Calculated properties

compound	space group	system	functional	remark	result	measured
ZnGeN2 (zinc germanium dinitride)	I-42d	-	HSE06	-	mean atomic volume 11.3 Å^3/atom	ZnGeN2 (Pna21): volume 11.40 Å³/atom (diffraction)
wurtzite-derived Zn2SbN3	Cmc21	-	r2SCAN+rVV10	-	formation enthalpy -0.03 eV/atom	-
ZnO (zinc monoxide)	Immm	(110) face	r2SCAN	may be polar	E_surf 0.85 J/m2	-
Sc3Mg2B4	P-3m1	-	r2SCAN	-	mean atomic volume 14.4 Å^3/atom	-
Sc2Cr3O12	Fmm2	(010) surface	r2SCAN+rVV10	-	ionisation energy I at the semilocal level 9.00 eV; electron affinity Eea calculated with a semilocal XC functional 7.18 eV	-
antifluorite dimagnesium stannide	-	-	r2SCAN	-	formation enthalpy -0.26 eV/atom	formation enthalpy -76.57 kJ/mol
AlGeTe	R-3m	-	r2SCAN+rVV10	-	incompressibility 31 GPa	-
SmPS4	I41/acd	-	r2SCAN	4f moments left out	net spin moment 0.00 μB/atom	-
Cd4ZnBe3S8	Pc	Na on Cd's site	r2SCAN+rVV10, against HSE06's band edges	-	depth of the defect's deepest level from the nearer band edge 0.47 eV; dopant acceptor ionisation energy from the valence-band edge 0.47 eV	-
Zn2Mg2LiNa3F12	I41/acd	-	a hybrid's calculation of manganese's light (HSE06 ΔSCF on r2SCAN+U's structure, scaled to measurement)	-	luminescence energy of divalent manganese 1.88 eV	-
Be9Cu2Pt	P-4m2	(110) face	r2SCAN	-	WF 4.74 eV	-
PtSrSi	P213	-	r2SCAN	-	volumetric mass density 7.48 g/cc; decomposition energy ΔEd (compound minus competing phases) -153 meV per atom; atomisation energy per atom 5.14 eV/atom; total DOS at the Fermi energy 0.17 per eV per atom	-
AlTaOs2	Fm-3m	(111) face	r2SCAN	-	E_surf 3.75 J/m2	-
ScTa3N4	P-3m1	-	r2SCAN	-	formation enthalpy -1.44 eV/atom	-
LaAl4C3N	C2/m	(201) surface	r2SCAN	-	non-dissociative CH4 adsorption energy with the r2SCAN functional -0.19 eV	-
ZnLa2O4	P42/ncm	-	HSE06	-	calculated E_gap 3.26 eV	-
ZnCdTe2	Pna21	-	HSE06+D3	-	calculated E_gap 2.04 eV	-
Rb2NaLiCa4I12	C2/m	-	r2SCAN	-	mean atomic volume 44.3 Å^3/atom	-
Hf14Ge3N12	P-6m2	-	r2SCAN	-	formation enthalpy -1.60 eV/atom	-
Al5Ni4O	P-4m2	(001) face	r2SCAN	-	WF 8.90 eV	-
CuW5C4	P-6m2	-	r2SCAN	-	volumetric mass density 15.08 g/cc; decomposition energy ΔEd (compound minus competing phases) 166 meV per atom; atomisation energy per atom 7.40 eV/atom; total DOS at the Fermi energy 0.42 per eV per atom	-
BeNi2Ta	P63/mmc	(10-10) face, spin-restricted	PBEsol	-	WF 4.44 eV	-
VRhCuO6	P-421m	-	r2SCAN	-	calculated E_gap 0.00 eV	-
In2TlF7	C2/m	(100) face	r2SCAN+rVV10	-	E_surf 0.46 J/m2	-